Computed values

At the DFT-r2SCAN level, the neutral Vac_Co defect in manganese cobalt nickel germanide (MnCoNiGe) in F-43m shows a M_tot(with vacancy) − M_tot(pristine) of -2.48 μ_B.
At the DFT-HSE06 level, thulium hafnium oxide (Tm2Hf2O7) in Ama2 shows a high-frequency relative permittivity of 3.96, a min. optical phonon freq. (Γ point) of 58 cm-1 and a wavenumber of the highest vibrational mode at the Brillouin zone center with TO–LO splitting of 833 cm-1.
According to DFT-r2SCAN, copper rhenium oxide (CuReO4) in Cmcm has an average volume per atom of 14 Å3/atom.
At the DFT-r2SCAN level, Ge1 O4 Pb1 in Pbcn shows an average volume per atom of 12 Å3/atom.
According to DFT-r2SCAN, the (0001) surface of ScZr3C3Sb in P63mc has a surface energy σ of 1.2 J m⁻².
At the r²SCAN+rVV10 level, the (110) surface of NaTaN2 in Pna21 (remark: may be polar) shows a surface energy σ of 2.0 J m⁻².
In experiments on CaB2O4 (Pccn), the volume is 10.35 Å³/atom (diffraction). According to DFT-HSE06, CaB2O4 in I-4 has an average volume per atom of 9 Å3/atom.
Experiment gives SiO2 (P42/mnm) an optical gap of 8.75 eV (single crystal, 290 K, optical absorption threshold). According to r²SCAN+rVV10, pure-silica chabazite (SiO2) in R-3m has a calculated lowest direct bandgap of 6.48 eV.
According to DFT-PBEsol, PdPt3Hg4 intermetallic in P4/mmm has a total magnetic moment per atom of 0.0 μ_B/atom.
At the DFT-r2SCAN level, Sc4Zr3O12 in P-1 shows a K_0 of 193 GPa.
At the DFT-r2SCAN level, the χ-WCo3 (10-10) surface shows an E_vac − E_F of 4.7 eV.
At the DFT-r2SCAN level, lanthanum gallium iridium oxide (La4GaIr3O12) in P-1 shows an average volume per atom of 13 Å3/atom.
According to r²SCAN+rVV10, a (110)-oriented surface of RhZn2Ga intermetallic in Cmme has an E_vac − E_F of 4.7 eV.
According to DFT-r2SCAN, magnesium aluminum oxide (MgAl10O15) in P3 has a crystal density of 3.64 g/cm^3 and an atomisation energy per atom of 6.19 eV atom⁻¹.
At the DFT-r2SCAN level, a (20-23)-oriented surface of titanium cobalt germanide (TiCo6Ge6) in P6/mmm shows a surface energy σ of 1.7 J m⁻².
According to DFT-r2SCAN, Ge1 Hf8 Si7 in Pm has a K_0 of 157 GPa.
According to phonons at Γ and the response to a field (r²SCAN+rVV10), Cd5 Hg2 Se6 Te3 Zn2 in P1 (temperature: 300, carriers: electrons, doping: 19) has a static permittivity entered in the AMSET transport calculation of 12.4 and an effective polar phonon energy of 18 meV.
According to DFT-r2SCAN, Zr4Ge3Si in Pmm2 has a ΔH_f of -0.9 eV atom⁻¹.
In the lab, CaFeO3 (Pnma) shows an ordered moment of 3.5 μB (for Fe, the larger of two Fe moments, in a spiral model, at 15 K, by neutron diffraction, on a powder). At the r²SCAN+U level, perovskite CaFeO3 in Pnma shows a maximum on-site magnetic moment of 3.48 μ_B, a magnetisation μ_0M of 0.87 T, a magnitude of the spin polarisation P at the Fermi energy of 100 % and a FM stabilisation energy against the most favourable competing order of 15 meV per magnetic atom.
According to DFT-r2SCAN, C6 Na1 Si1 Sr1 Zn1 in P-3m1 has a G of 64 GPa and a Young modulus of 155 GPa.
At the DFT-r2SCAN level, the As2 Ni1 O6 (10-11) surface in P-31m shows a surface energy σ of 1.1 J m⁻².
According to DFT-PBEsol, yttrium rhodium gold silicide (YRhAuSi) in Cmcm has a crystal density of 9.46 g/cm^3, a signed distance to the hull of all other phases (positive above) of 32 meV per atom and a D(E_F) of 0.52 per eV per atom.
At the r²SCAN+rVV10 level, Sr2Ir2Zn intermetallic in P-3m1 shows a crystal density of 6.92 g/cm^3, a signed distance to the hull of all other phases (positive above) of 115 meV per atom, an atomisation energy per atom of 4.37 eV atom⁻¹ and a D(E_F) of 0.67 per eV per atom.
According to DFT-r2SCAN, CoAl3O6 in Pc has a crystal density of 4.61 g/cm^3, a signed distance to the hull of all other phases (positive above) of 18 meV per atom and an atomisation energy per atom of 6.05 eV atom⁻¹.